First-principles data

* ZnTiO3 (C2/m): a symmetry test for polarity (on r2SCAN's structure) intrinsic coercive field 0 MV/cm
* Sr₂CaHgHf₂ZrTiO₁₂ (P1, No. 1), temperature: 300: Boltzmann equation in the hybrid HSE06 average lattice thermal conductivity at 300 K from the Boltzmann transport equation (HSE06) 1.51 W/mK, lattice thermal conductivity along the least conductive direction at 300 K (BTE, HSE06) 1.39 W/mK, κ_L anisotropy (max/min) at 300 K from the HSE06 phonon BTE 1.21, mean relative phonon linewidth at 300 K (HSE06) 4.4 %, off-diagonal share of the lattice thermal conductivity at 300 K in an HSE06 BTE calculation 43.33 %
* LaCd₂ZnP₃ (Cmcm, No. 63): DFT-HSE06 theoretical direct band gap 1.91 eV
* Al₂Ti₂SiO₉ (C2/c, No. 15): DFT-r2SCAN formation energy from the elements -3.17 eV atom⁻¹
* alpha-Cu₂V₂O₇: r2SCAN+U volume per atom 12.8 Å³/atom; vs experiment: volume 12.67 Å³/atom (diffraction)
* Fe2CoIr (Fm-3m): DFT-r2SCAN bulk modulus K 215 GPa
* LiMg6Ga2AlTe9 (Cm), gap: HSE06, wavelength: 589, thickness: 500: r2SCAN+rVV10 with independent particles and HSE06's gap polarization-dependent absorption edge shift 1.71 eV, α(589 nm) 4.91 per μm, theoretical maximum solar cell efficiency for a film 500 nm thick 23.7 %, electronic contribution to the relative permittivity at the independent-particle level 6.26
* SnGeTe2 (P2/m): DFT-HSE06 theoretical direct band gap 0.62 eV